Computed values

Sr₂Sb₂O₅ in C2/m; hybrid DFT (HSE06); average nearest-neighbor distance at the 5-coordinate Sb site: 2.312 angstrom
In₃Ga₂As₄P in R3m; DFT (r2SCAN) (remark: doubtful: the gap is so narrow that the bands may be inverted); hole effective mass (harmonic mean over directions): 0.060 m0
Li2ZnSiS4 in Pmn21; r²SCAN+D4 (remark: doubtful: it includes the strain energy of another functional's geometry); ΔE_f: -1.2 eV atom⁻¹
Nb₂CuSi₂ in Immm; hybrid DFT (HSE06); calculated band gap: 0.0 eV
Ta₂NbMoC₃ in R3m; DFT (r2SCAN); electrical resistivity at 300 K: 68 μΩ·cm
Be₂SnGeAs₄ in I-4, +1% (001) biaxial strain; GLLB-SC; calculated direct gap E_g,dir: 1.423 eV
SrGa2Ge2 in P-3m1; DFT (PBEsol); lowest zone-centre optic mode frequency (negative when imaginary): 34.07 1/cm
In2GaF5 in I4mm, -1% uniaxial strain along [110]; r²SCAN+rVV10; unit cell dimension a: 5.837 angstrom; c-axis length: 8.868 angstrom; crystallographic density D_x: 4.335 g/cm3; ⟨d_NN⟩: 2.016 angstrom; shortest Ga–neighbor distance in the first coordination shell: 1.792 angstrom; distance from Ga to its farthest first-shell neighbor: 1.871 angstrom
Zr₂Co in I4/mmm; hybrid DFT (HSE06); net magnetization: 0.5 μ_B/atom
CoNi₂Zn₃ in P4/mmm; LAK (remark: doubtful: it includes the strain energy of another functional's geometry); ΔE_f: 0.0 eV atom⁻¹
KLi2Bi in Pmmn; DFT (PBEsol); ΔE_f: -0.5 eV atom⁻¹
RbIrS₂ in R-3m; hybrid DFT (HSE06); crystallographic density D_x: 6.779 g/cm3; ⟨d_NN⟩: 2.613 angstrom; unit cell dimension a: 3.714 angstrom; c-axis length: 21.03 angstrom; average nearest-neighbor distance at the 6-coordinate Rb site: 3.224 angstrom
ZrTiNi6 in Cmmm; DFT (LDA); ΔE_f: -0.4 eV atom⁻¹
FeRh₃Ga₂ in P4/mmm; DFT (PBEsol); net magnetization: 0.7 μ_B/atom
Ti₈Mo₂CuNi in I4/mmm; PET-OMat-S (machine-learned potential); lowest zone-centre optic mode frequency (negative when imaginary): 42.54 1/cm
Tl₃Cd₂Cl₇ in I4/mmm; HISS+SOC; lowest zone-centre optic mode frequency (negative when imaginary): -30.24 1/cm
xenotime-type lutetium phosphate; DFT (PBEsol); atomic volume: 11 Å3/atom [observed: volume 11.45 Å³/atom (diffraction)]
ordered Si₀.₅Ge₀.₅ in P6₃mc; QSGW; calculated band gap: 1.3 eV [observed: Si0.5Ge0.5 (alloy, amorphous): optical gap 1.43 eV (film, hydrogenated a-Si,Ge:H, about 50 at.% Ge, magnetron sputtered, Tauc plot)]
In₅AlP₄As₂ in P3m1; PET-MAD-S 1.6 (machine-learned potential); atomic volume: 26 Å3/atom
Mo₂GaC in C2/m; DFT (r2SCAN); lowest zone-centre optic mode frequency (negative when imaginary): 67.02 1/cm
Bi₃InS₆ in R3m, +3% (0001) biaxial strain; rVV10; strain energy per atom: 13.54 meV per atom; average of the two in-plane principal stresses (tension taken as positive): 2.716 GPa
GeBi₂SeTe₃ in R3m; hybrid DFT (HSE06); calculated band gap: 0.3 eV
MgZn3Hg2S5Se in Cm; DFT (LDA); calculated band gap: 0.5 eV
boron trichloride in P6₃/m; vdW-DF3-opt2; lowest zone-centre optic mode frequency (negative when imaginary): 45.64 1/cm